PBE gives SrTiO3 (Amm2) a volume of 12 Å³/atom. Experiment gives SrTiO3 (Pm-3m) a volume of 11.85 Å³/atom (diffraction).

r2SCAN gives BaSrNb2O6 (Fm-3m, #225) (+0.5% biaxial strain in the (001) plane) a volume of 14 Å³/atom.

r2SCAN predicts that PdH (Fm-3m) (-0.8% biaxial strain in the (001) plane) has a volume of 9 Å³/atom. Measurements on unstrained PdH (Fm-3m) find a volume of 8.12 Å³/atom (diffraction).

PBEsol gives Hg5SeTe4 (Cm, #8) (+1% biaxial strain in the (001) plane) a volume of 34 Å³/atom.

r2SCAN+rVV10 gives Mg2AlTaO6 (Fm-3m) a volume of 11 Å³/atom.

PET-OMAD-S (machine-learned potential) gives NaC8 (Fddd, #70) a volume of 11 Å³/atom.

PET-MAD-S 1.6 (machine-learned potential) gives LiAu2Sb2 (I4/mmm, #139) a volume of 25 Å³/atom.

r2SCAN gives GeSSe (C2, #5) a volume of 21 Å³/atom.

PBEsol gives CuCrS2 (copper chromium disulfide) (R-3m, #166) (-3% uniaxial strain along [0001]) a volume of 18 Å³/atom. In the lab, unstrained CuCrS2 (R3m) shows a volume of 16.20 Å³/atom (4 K, diffraction).

PET-OMAD-S (machine-learned potential) predicts that Sn2Si3Ge5 (R3m, #160) (-1.5% uniaxial strain along [0001]) has a volume of 24 Å³/atom.

PBE gives Hf3N2 (R3m, #160) (+1.5% biaxial strain in the (0001) plane) a volume of 14 Å³/atom.

rigid-ion Morse (force field) predicts that Ba2ZrTiO6 (Pmm2, #25) (+1.5% uniaxial strain along [001]) (remark: doubtful) has a volume of 14 Å³/atom.

PBE gives SrMgO2 (R-3m, #166) (at 4 GPa) a volume of 13 Å³/atom.

r2SCAN gives Zr2GeSiO8 (C2/m, #12) a volume of 11 Å³/atom.

rigid-ion Morse (force field) gives CaNiSi2O6 (C2/c) (+1% uniaxial strain along [001]) a volume of 11 Å³/atom. Experimentally, unstrained CaNiSi2O6 (C2/c) has a volume of 10.88 Å³/atom (diffraction).

SevenNet-0 (machine-learned potential) predicts that Sr2TiNbO6 (P4/mmm) has a volume of 13 Å³/atom.

rev-vdW-DF2 gives H12CuSnN2O6 (P-1, #2) (-3% biaxial strain in the (100) plane) a volume of 7 Å³/atom. Experiment gives unstrained H12CuSnN2O6 (P-1) a volume of 7.88 Å³/atom (diffraction).

r2SCAN gives AlWMo2 (P2/m, #10) a volume of 16 Å³/atom.

PET-OMAD-S (machine-learned potential) predicts that BaZrAg2Sb4 (P4mm, #99) has a volume of 25 Å³/atom.

LDA predicts that C54 TiSi2 (Fddd) (+2% uniaxial strain along [010]) has a volume of 14 Å³/atom. When unstrained TiSi2 (Fddd) is measured, the volume is 14.14 Å³/atom (diffraction).

PBEsol predicts that Ga2SbAs (P3m1) has a volume of 26 Å³/atom.

PBEsol gives NaZnAs (P4/nmm, #129) a volume of 20 Å³/atom.

PBE gives La3Ti2N3O4 (I-4m2, #119) (-1% uniaxial strain along [110]) a volume of 13 Å³/atom.

LDA gives Mo2Se3Te (P3m1, #156) (+1.5% uniaxial strain along [0001]) a volume of 21 Å³/atom.